First-principles data

| compound | symmetry | method | result | lab value |
|---|---|---|---|---|
| orthorhombic CsAgTe | Pmma, No. 51 | HSE06 | calculated smallest direct gap 2.19 eV; calculated energy gap including spin-orbit interaction 2.12 eV | - |
| hexagonal AgAuSc2O4 | P-6m2, No. 187 | HSE06 | calculated smallest direct gap 3.04 eV; calculated energy gap including spin-orbit interaction 2.51 eV; crystal density 6.88 g cm⁻³; E_compound − E_competing phases 9 meV per atom | - |
| tetragonal InS | I4/mmm, No. 139 | HSE06 | calculated smallest direct gap 1.66 eV; calculated energy gap including spin-orbit interaction 0.62 eV | InS (orthorhombic, Pnnm): smallest direct gap = 2.58 eV (single crystal, 10 K, optical absorption), band gap = 1.9 eV |
| tetragonal Sr4PdO5 | I4/m, No. 87 | r²SCAN | calculated smallest direct gap 1.07 eV | - |